DFT results

## CaAs₂Se₄ (No. 5)
DFT-r2SCAN results
mass density: 4.18 g cm⁻³
decomposition energy (negative if stable): 28 meV/atom
cohesion energy: 3.30 eV/atom

## ordered Hg₀.₅Cd₀.₅Te₀.₅Se₀.₅ (No. 160)
r2SCAN+rVV10 results
bulk elastic modulus: 48 GPa

## Co4NiIr5 (R3m), (0001) surface
DFT-r2SCAN results
surface formation energy: 1.87 J/m²

## TiMnRuAl (F-43m), (110) surface
r2SCAN+rVV10 results
surface formation energy: 2.38 J/m²

## Ag₂NiF₄ (No. 55), (010) surface plane
DFT-r2SCAN results
surface formation energy: 0.45 J/m²

## Rh₄₀Be₁₉Si₂₁ (No. 123)
DFT-r2SCAN results
average volume per atom: 11.6 A^3/atom

## ZrV2O5 (P21/c)
DFT-HSE06 results
formation energy per atom: -3.05 eV/atom

## Sc₃Co₄Pd₂In₃ (No. 139), (001) surface plane
DFT-r2SCAN results
surface formation energy: 1.55 J/m²

## ScTa₃ (No. 129)
DFT-r2SCAN results
total magnetic moment per atom: 0.00 Bohr magnetons per atom

## Li₂MoTe₃ (No. 12)
DFT-r2SCAN results
remark: the magnetic order is undecided
site magnetic moment (max.): 0.37 Bohr magnetons
μ_0M_s: 0.00 T
magnitude of the spin polarisation of the Fermi-level density of states: 0.00 %
energy of the lowest non-ferromagnetic order relative to the ferromagnetic state: -1 meV per magnetic atom

## InSb (P-3m1)
r2SCAN+rVV10 results
average volume per atom: 35.0 A^3/atom
experiment: InSb (F-43m): volume = 33.98 Å³/atom (diffraction)

## BaRuF5 (P21/c)
DFT-r2SCAN results
average volume per atom: 14.3 A^3/atom